tetragonal CuF (#139) by rev-vdW-DF2 -> V/N 11.9 Å^3/atom
hexagonal TlTaSe<sub>4</sub> (#187) by rev-vdW-DF2 -> V/N 23.8 Å^3/atom
SnSi5Ge6 (Pm), -0.8% uniaxial strain along [100] by GGA-PBE -> V/N 23.0 Å^3/atom
cubic ordered Hg<sub>0.75</sub>Zn<sub>0.25</sub> (#225) by PET-OMat-S (machine-learned potential) -> V/N 26.3 Å^3/atom
tetragonal Ag<sub>2</sub>FBr (#123) by LDA -> V/N 18.2 Å^3/atom
rock-salt PbTe (Fm-3m), -2% uniaxial strain along [001] by GFN1-xTB (tight binding) -> V/N 29.5 Å^3/atom; vs experiment: unstrained PbTe (Fm-3m): volume 33.60 Å³/atom (diffraction)
CuPt-ordered Al<sub>0.5</sub>Ga<sub>0.5</sub>As by GFN1-xTB (tight binding) -> V/N 22.8 Å^3/atom
half-Heusler LuNiSb (#216), +3.6% biaxial strain parallel to (111) by GGA-PBEsol -> V/N 20.7 Å^3/atom; vs experiment: unstrained LuNiSb (F-43m): volume 20.04 Å³/atom (diffraction)
orthorhombic ordered Sn<sub>0.5</sub>Ge<sub>0.5</sub>Se (#36) by LDA -> V/N 24.0 Å^3/atom
B20 MnSi (#198), +1% strain applied along the [110] axis by PET-OMat-S (machine-learned potential) -> V/N 11.6 Å^3/atom; vs experiment: unstrained MnSi (P213): volume 11.84 Å³/atom (diffraction)
CsMn2P2 (I4/mmm) by MACE-MPA-0 (machine-learned potential) -> V/N 21.5 Å^3/atom; vs experiment: volume 23.87 Å³/atom (diffraction)
CsTaS3 (P63mc), -2% biaxial strain in the (0001) plane by PET-OMat-S (machine-learned potential) -> V/N 28.9 Å^3/atom
GeSi5C5Sn (P3) by PET-OMat-S (machine-learned potential) -> V/N 12.8 Å^3/atom
rhombohedral PtCu<sub>4</sub> (#166), +1% biaxial strain parallel to (0001) by MEAM (force field) -> V/N 12.9 Å^3/atom
WMo2ReS8 (P-6m2) by PBE+D3(BJ) -> V/N 17.2 Å^3/atom
trigonal W<sub>2</sub>V<sub>2</sub>S<sub>7</sub>Te (#156) by PBE+D3(BJ) -> V/N 17.7 Å^3/atom
orthorhombic ordered InP<sub>0.8</sub>As<sub>0.2</sub> (#44), -3% strain applied along the [010] axis by PBE+D4 -> V/N 26.0 Å^3/atom
C15 NaAu<sub>2</sub> by SevenNet-l3i5 (machine-learned potential) -> V/N 21.0 Å^3/atom; vs experiment: volume 20.16 Å³/atom (diffraction)
monoclinic MgCd<sub>5</sub>S<sub>3</sub>Se<sub>3</sub> (#6) by GGA-PBE -> V/N 27.8 Å^3/atom
orthorhombic ZnGaAlO<sub>4</sub> (#74), +1% biaxial strain parallel to (001) by PET-OMAD-S (machine-learned potential) -> V/N 10.0 Å^3/atom
Fe3Ni3Se8 (C2/m) by MACE-MPA-0 (machine-learned potential) -> V/N 16.8 Å^3/atom
tetragonal V<sub>5</sub>B<sub>2</sub>Si (#140), +2% biaxial strain parallel to (001) by GGA-PBEsol -> V/N 11.3 Å^3/atom; vs experiment: unstrained V5B2Si (I4/mcm): volume 11.38 Å³/atom (diffraction)
rhombohedral KAsF<sub>6</sub>, +3% strain applied along the [11-20] axis by GGA-PBE -> V/N 15.6 Å^3/atom; vs experiment: unstrained KAsF6 (R-3): volume 14.17 Å³/atom (291 K, diffraction)
hexagonal BaZnCO<sub>3</sub>F<sub>2</sub> (#176) by GGA-PBEsol -> V/N 12.4 Å^3/atom; vs experiment: volume 12.56 Å³/atom (diffraction)